{"compound": "Mn₂Ge₃O₈", "space_group": "R-3m", "method": "r²SCAN+U+rVV10", "average volume per atom [A^3/atom]": 10.7}
{"compound": "lithium lanthanum tin phosphide (LiLaSnP₂)", "space_group": "P2₁/c", "method": "r2SCAN", "average volume per atom [A^3/atom]": 25.7}
{"compound": "Cr₂GeAs", "space_group": "P2₁", "method": "PBE", "average volume per atom [A^3/atom]": 13.7}
{"compound": "mercury aluminum bromide (Hg₇Al₂Br₈)", "space_group": "P-1", "method": "r²SCAN+D4", "average volume per atom [A^3/atom]": 32.2}
{"compound": "sodium barium oxide (Na₂BaO₂)", "space_group": "C2/c", "method": "HSE06", "average volume per atom [A^3/atom]": 18.0}
{"compound": "copper magnesium oxide (Cu₂MgO₄)", "space_group": "Fd-3m", "method": "r²SCAN+rVV10", "average volume per atom [A^3/atom]": 10.1}
{"compound": "ZnBe3Se4", "space_group": "Pmn21", "method": "r²SCAN+rVV10", "average volume per atom [A^3/atom]": 18.3}
{"compound": "cesium gold tin sulfide (Cs₂Au₂SnS₄)", "space_group": "Fddd", "experiment": "volume 29.98 Å³/atom (diffraction)", "method": "PBE", "average volume per atom [A^3/atom]": 33.3}